DFT results

* C$_3$Mo$_2$Nb$_2$Ta$_2$ (C2/m, #12): PBEsol V/N 13.2 Å³ per atom
* marcasite-type ruthenium diantimonide: AM05 V/N 21.0 Å³ per atom; vs lab value: volume 21.05 Å³/atom (diffraction)